r2SCAN+D3(BJ)-ATM predicts that Si substituting for Al (site 1 of 2) in Al2TiO5 (space group Cmc21) (1 in 12) (remark: doubtful: the moment doesn't fit the electron count, so bands are partly filled on this k-mesh) has a net spin moment of the cell of 0.810 μB and a largest spin moment on one atom of 0.518 μB.

LAK gives monoclinic Al₆MoTi₄W (space group Cm, #8) a density of states within about 0.4 eV of the Fermi level of 0.643 states/eV per atom.

PET-OMAD-S (machine-learned potential) predicts that cubic PdPtScZr (space group F4̄3m, #216) (remark: without LO-TO splitting) has a highest zone-center phonon of 222 cm⁻¹.

HSE06 gives the (110) surface of YTaN2O (space group Pnma) (9.2 Å film) a calculated band gap of 3.00 eV. Experimentally, bulk YTaN2O (alloy, Pnma) has a band gap of 2.1 eV (diffuse reflectance).

HSE06 gives the monoclinic BaCu₄P₂ (110) surface (space group C2/m, #12) (11.4 Å film) a density of states within about 0.2 eV of the Fermi level of 0.236 states/eV per atom.

r²SCAN predicts that a neutral Li interstitial in Sr2CoNbO6 (space group Fm-3m) (40-atom cell, from the pure elements) (remark: doubtful: the cells may be in different spin or electronic states, so their differences needn't come from the stated change) has a formation energy of 2.80 eV.

WC+SOC gives a (100)-oriented film of Al₂GaTi₃ (about 8 Å thick ({112} on the underlying tetragonal axes), with Sn for the outermost Al) a work function of 4.12 eV.

r2SCAN+D3(BJ) gives AlGa3Te3S (space group Cm) a lattice constant a of 6.834 Å, a lattice constant b of 3.952 Å, a lattice constant c of 16.57 Å, a density of 4.832 g/cm³, a mean distance to the nearest neighbour of 2.505 Å and a mean distance from Al to its 4 nearest neighbours of 2.435 Å.

r²SCAN predicts that a neutral Pb-on-Sr antisite defect (PbSr) in monoclinic Cl₂O₂Pb₂Sr (space group C2/m, #12) (28-atom cell, from the pure elements) (remark: doubtful: it includes the strain energy of another functional's geometry) has a formation energy of 4.23 eV.

SevenNet-0 (machine-learned potential) gives the orthorhombic AlCaGa₂ (001) surface (space group Pnma, #62) (5.6 Å film) a surface energy of 0.60 J/m².

WC predicts that tetragonal Cl₂FFeK (space group P4/mmm, #123) has a largest spin moment on one atom of 3.475 μB.

SG4 gives a Ge-on-Ti substitution (GeTi) in L21 AlCu₂Ti (1 in 8) a density of states within about 0.4 eV of the Fermi level of 0.384 states/eV per atom.